First-principles data

Sn2Sb2Se5 (Cm)
functional: SevenNet-0 (machine-learned potential)
enthalpy of formation: -0.3 eV per atom
measured: Sn2Sb2Se5 (phase not stated): formation enthalpy -338.6 kJ/mol (298 K, EMF)

As4SeS (P-3m1)
functional: r2SCAN+D3(BJ)
enthalpy of formation: 0.0 eV per atom

Al3CuPt (P3m1), (0001) in-plane biaxial strain of +1%
functional: PBE
V/N: 16 A^3/atom

HfSi (Cmmm), lattice parameters set to TiSi values
functional: PBEsol
remark: without LO-TO splitting
highest Γ-point phonon frequency: 412 cm⁻¹

Au2NaN (P4/mmm), lattice parameters set to AgAu2N values
functional: r2SCAN
remark: doubtful: the gap is so narrow that the bands may be crossed or inverted
calculated energy band gap: 0.1 eV

OsTaBa2O6 (P4/mmm)
functional: rSCAN
mean density of states in a window of roughly ±0.2 eV centred on EF: 0.398 states/eV per atom

Y2SeTe2 (P-6m2)
functional: PBEsol
calculated energy band gap: 0.6 eV

ZrSiC2 (P6_3mc)
functional: HSE06
calculated energy band gap: 1.5 eV

SnMgN2 (P3m1)
functional: PBE+D3(BJ)
remark: without LO-TO splitting
highest Γ-point phonon frequency: 642 cm⁻¹

SnAuCu2 (F-43m)
functional: PBE
V/N: 17 A^3/atom

GaSbTe3 (R3m)
functional: rVV10
remark: doubtful: it includes the strain energy of another functional's geometry
enthalpy of formation: -0.1 eV per atom

VTiO4 (Cmmm)
functional: PBE
enthalpy of formation: -2.6 eV per atom

4H-Ge
functional: PET-MAD-S 1.6 (machine-learned potential)
remark: without LO-TO splitting
highest Γ-point phonon frequency: 288 cm⁻¹
measured: Ge (diamond, Fd-3m): highest zone-centre phonon 300.6 cm⁻¹ (Raman)

NiScLuO4 (I4mm)
functional: MACE-MPA-0 (machine-learned potential)
lowest optical-branch frequency at the BZ center (negative for an imaginary mode): -198.0 cm⁻¹

InCuS (Pma2)
functional: HSE06
calculated energy band gap: 0.0 eV

AlCuO2 (I-42d), (001) in-plane biaxial strain of +0.8%
functional: PBEsol
V/N: 11 A^3/atom
measured: unstrained AlCuO2 (R-3m): volume 10.04 Å³/atom (diffraction)